DFT results

With HSE06, we obtain for Nb₃Os₂CuSn₃ (Cc, no. 9) a bulk modulus in HSE06 of 166 GPa, a shear modulus in HSE06 of 74 GPa and a Young's modulus in HSE06 of 194 GPa.
With PBEsol, we obtain for Al knocked out of GaP at +1.9% strain an energy of the Frenkel pair of 4.95 eV and a pair's relaxation volume of 0.644 Å³.
With BEEF-vdW, we obtain for HfZrGe₄ (P1̄, no. 2) a net moment of 0.00 μB/atom.
Calculations on MgPoO₃ (Pnma, no. 62) with HSE06 yield a theoretical least direct gap of 4.29 eV.
With r2SCAN, we obtain for Ca3Si4 (Immm) a density of 2.47 g/cm³, an energy above competing phases of 26 meV/atom, a cohesive energy of 4.07 eV/atom and a states at Fermi level of 0.47 per eV per atom.
With r²SCAN, we obtain for Nb-doped MoS₂ (10^20.55 cm⁻³) grown at 1100 °C with an anion share of 0.7 a log10 of the holes per cm³ of 20.55, an acceptor level of 0.0980 eV and a supersaturation of -0.197 eV.
With DD-r²SCANH with spin-orbit coupling, we obtain for TiGe2N4 (P-3m1) an excess of the least direct gap over the band gap by DD-r2SCANH of 0.88 eV.
With r2SCAN, we obtain for CuAl2-type Zr₂Ni a density of 7.29 g/cm³, an energy above competing phases of -1 meV/atom, a cohesive energy of 5.65 eV/atom and a states at Fermi level of 0.94 per eV per atom. Experiment gives Zr2Ni (I4/mcm) a density of 7.234 g/cm³ (single crystal, 293 K).
With r2SCAN, we obtain for MgAl₃C₃ (P6₃/mmc, no. 194) a theoretical band gap of 0.00 eV.
Calculations on scheelite-type YVO4 (I41/a) with r2SCAN yield a mean surface energy of the equilibrium shape of 1.02 J/m², a flatness of the equilibrium shape of 1.28, an elongation of the equilibrium shape of 1, a sphericity of the equilibrium shape of 0.94 and a formation energy of a 5 nm particle of -3.174 eV per atom.
Calculations on the (100) surface of Mg2Ga (I4/mmm) with r2SCAN yield a surface energy of 0.63 J/m2.
With r²SCAN+rVV10, we obtain for Na₂MgS₂ (P3m1, no. 156) a density of 2.12 g/cm³, an energy above competing phases of 82 meV/atom and a cohesive energy of 3.42 eV/atom.
Calculations on CsSbO2 (C2/c) with r²SCAN+rVV10 yield a density of 5.16 g/cm³, an energy above competing phases of -44 meV/atom and a cohesive energy of 4.00 eV/atom.
With HSE06 defect energies in mass-action equilibrium, we obtain for a sample of GaSe grown at 900 °C (anion share 1) with 10^18.3 Cd and 10^20.3 O dopant atoms per cubic centimeter a log10 of the holes per cm³ of 16.53.
Calculations on the (001) surface of CaNiN (P42/mmc) (no spin) with r2SCAN yield a surface energy of 1.45 J/m2.
Calculations on the Li₂ThN₂ (101̄1) surface (P3̄m1, no. 164) with r²SCAN+rVV10 yield a surface energy of 0.97 J/m2.
Calculations on the (0001) surface of Ca4Al3Si3 (P-3m1) with r2SCAN yield a surface energy of 0.30 J/m2.
With effective-mass theory with HSE06 parameters and dopant level, we obtain for GaP:Zn ([Zn] = 1×10¹⁷ cm⁻³, ε = +0.19%) (remark: the next with an even envelope) a splitting to the next level of 10.4 meV.
With RPBE, we obtain for the Y₂Pt₂Pb (001) surface (P4/mbm, no. 127) an adsorption energy of C by RPBE of 2.30 eV.
Calculations on RhTeI (P3m1) with vdW-DF-cx yield a theoretical band gap of 0.00 eV.
With PBE0, we obtain for Cs₆LaSc(AsO₄)₄ (C2/m, no. 12) a theoretical band gap of 6.47 eV.
With HSE06, we obtain for strontium hydride fluoride (P4/nmm, no. 129) a theoretical band gap of 3.99 eV.
Calculations on Ba3Al2Si2 (Immm) with PBE yield an energy of formation of -0.38 eV/atom.
Calculations on NaScZrTe₄ (R3m, no. 160) with r²SCAN+rVV10 yield a net moment of 0.00 μB/atom.
With r²SCAN, we obtain for 4H-SiC:Al ([Al] = 10^18.5 cm⁻³, growth temperature 1800 °C, anion share 1) a log10 of the holes per cm³ of 17.83, a log10 of the compensating charge per cm³ of 12.07, a log10 of the solubility per cm³ of 20.28 and a supersaturation of -1.34 eV.
With PBEsol, we obtain for InP: InP with 1 P, 1 Si, 1 Zn and 1 H added, and 2 In removed, structure 7427f5 an energy from the start of -0.45 eV.
With r²SCAN, we obtain for Ga-doped Si (10^19.25 cm⁻³) grown at 900 °C (remark: an upper limit) a log10 of the compensating charge per cm³ of 12.
Calculations on ThNiBeC (P4/nmm, no. 129) with r2SCAN yield a net moment of 0.00 μB/atom.
With RPBE, we obtain for the Rh/Ir(111) overlayer system at 120 °C with +1.5% applied strain a d-band centre of -1.72 eV, a lowest exchange energy with the second layer of 0.12 eV and a CO adsorption energy of -1.63 eV.
With r²SCAN+U, we obtain for layered lithium chromium oxide (R3̄m, no. 166) a volume of 8.7 Å³/atom. As measured, it has a volume of 8.76 Å³/atom (diffraction).
With HSE06, we obtain for titanium dioxide-II a theoretical band gap of 4.22 eV. Experiment gives TiO2 (Pbcn) a band gap of 3.18 eV (powder, nanostructure, valence-loss EELS and UV-VIS diffuse reflectance).
With RPBE, we obtain for Pt3Ge/Re/Ru(0001) at +2% strain, 250 °C a lowest exchange energy with the second layer of 1.03 eV and a CO adsorption energy of -0.862 eV.